Calculated properties

compound & symmetry & theory & remark & top optical phonon [cm⁻¹] & lab value \\
\hline
beta-technetium trichloride & - & r2SCAN+rVV10 & without LO-TO splitting & 379 & - \\
monoclinic CaAu2(SO4)4 & C2/m & r2SCAN & without LO-TO splitting & 1316 & - \\
rhabdophane-type neodymium orthophosphate & - & r2SCAN & without LO-TO splitting & 1105 & - \\
orthorhombic Ag(O2)F & C222_1 & r2SCAN & without LO-TO splitting & 1413 & - \\
orthorhombic VOBr (vanadium(III) oxybromide) & Pmmn & r2SCAN+U+rVV10 & without LO-TO splitting & 595 & - \\
orthorhombic PbCu2(SeO3)2Br2 & Cmcm & r2SCAN & has imaginary modes; without LO-TO splitting & 801 & - \\
trigonal BiZrTaO6 & P-31c & r2SCAN & without LO-TO splitting & 729 & - \\
Cu2As & P4/nmm & r2SCAN & without LO-TO splitting & 231 & - \\
tetragonal SrCuF4 & I4/mcm & PBEsol+U & without LO-TO splitting & 488 & - \\
Sr2SiF8 & C2/m & r2SCAN & has imaginary modes; without LO-TO splitting & 811 & - \\
orthorhombic Mg14MnFeO16 & Pmmm & r2SCAN+U & without LO-TO splitting & 629 & - \\
monoclinic Sr2CdWO6 & P2_1/c & r2SCAN & without LO-TO splitting & 816 & highest zone-centre phonon 824 cm⁻¹ (powder, Raman) \\
monoclinic Ge2AsS2 & C2/m & r2SCAN+rVV10 & has imaginary modes; without LO-TO splitting & 348 & - \\
monoclinic Ba2B2O5 (barium pyroborate) & P2_1/c & r2SCAN & without LO-TO splitting & 1363 & - \\
rhombohedral KNdS2 & R-3m & r2SCAN+rVV10 & without LO-TO splitting & 263 & - \\
cubic ZnCo2S4 & Fd-3m & r2SCAN & without LO-TO splitting & 419 & - \\
beta-tantalum metal & P4_2/mnm & r2SCAN & without LO-TO splitting & 234 & - \\
ThCr2Si2-type LaCo2P2 & - & r2SCAN & without LO-TO splitting & 375 & highest zone-centre phonon 347.6 cm⁻¹ (single crystal, Raman) \\
orthorhombic TlPbI3 (thallium lead iodide) & Cmcm & r2SCAN+rVV10 & without LO-TO splitting & 110 & - \\
tetragonal Ca2MgSbN & P4/mmm & r2SCAN & has imaginary modes; without LO-TO splitting & 443 & - \\
orthorhombic Sr2YInS5 & Cmc2_1 & r2SCAN & without LO-TO splitting & 369 & - \\
monoclinic Ba2CaP2 & P2_1/c & r2SCAN+rVV10 & without LO-TO splitting & 305 & - \\
trigonal Ba3SnTa2O9 & P-3m1 & r2SCAN & has imaginary modes; without LO-TO splitting & 793 & - \\
monoclinic RhSbSe4 & C2/m & r2SCAN+rVV10 & without LO-TO splitting & 261 & - \\